DFT results

[GGA-PBE] TiVP4O14 (P1, No. 1), +2% biaxial strain in the (001) plane: largest on-site spin moment = 0.790 Bohr magnetons, strain energy = 3.260 meV atom⁻¹, mean in-plane normal stress in the tension-positive convention = 2.169 GPa
[PBE+U] Sr4Cr6WO16 (C2, No. 5): largest on-site spin moment = 2.880 Bohr magnetons
[PBE+U] 4H-BaMnO3, +3% biaxial strain in the (11-20) plane (remark: not the ground state): largest on-site spin moment = 3.079 Bohr magnetons [lab value: BaMnO3 (P63cm): ordered moment 1.31 μB (for Mn, at 1.7 K, by neutron diffraction, on a powder)]
[PBE+U] MgGd4Ga12 (Im-3m, No. 229): largest on-site spin moment = 6.930 Bohr magnetons
[PBE+U] Mg2CoZn2O5 (R-3m, No. 166): largest on-site spin moment = 2.710 Bohr magnetons
[GGA-PBE] Nb3Co3GeSi2 (P-62m, No. 189): largest on-site spin moment = 0.000 Bohr magnetons
[revPBE] cubic CuRh2O4: largest on-site spin moment = 0.000 Bohr magnetons [lab value: CuRh2O4 (I41/amd): ordered moment 0.56 μB (for Cu, reduced by quantum fluctuations, at 4 K, by neutron diffraction, on a powder)]
[GGA-PBEsol] Li4MnF7 (F-43m, No. 216): largest on-site spin moment = 3.626 Bohr magnetons
[HSE06] W3VS5Se3 (P3m1, No. 156), +3% biaxial strain in the (0001) plane: largest on-site spin moment = 1.265 Bohr magnetons
[PBE+U] Tl2MnO3 (Pnma, No. 62): largest on-site spin moment = 3.310 Bohr magnetons
[LDA] Mn2TeSe (R-3m, No. 166): largest on-site spin moment = 4.141 Bohr magnetons
[GGA-PBEsol] rutile CoF2: largest on-site spin moment = 2.683 Bohr magnetons [lab value: ordered moment 2.57 μB (for Co, at a low temperature)]
[r²SCAN] cubic perovskite RbNiF3: largest on-site spin moment = 1.714 Bohr magnetons
[r2SCAN+rVV10] orthorhombic FeSe (Cmme, No. 67), +1.5% biaxial strain in the (001) plane, other dimensions held: largest on-site spin moment = 2.944 Bohr magnetons
[HSE06] CuInCr4S8 (F-43m, No. 216): largest on-site spin moment = 3.069 Bohr magnetons [lab value: ordered moment 2.54 μB (A-site ordered spinel (breathing pyrochlore), for Cr, 2 K, powder neutron diffraction)]
[rVV10] molysite (FeCl3) (R-3, No. 148), +3% uniaxial strain along [11-20], other dimensions held (remark: not the ground state): largest on-site spin moment = 3.814 Bohr magnetons, strain energy = 2.926 meV atom⁻¹, σ (uniaxial, tension positive) = 1.292 GPa [lab value: unstrained FeCl3 (R-3): ordered moment 4.3 μB (for Fe, 4.2 K, neutron diffraction)]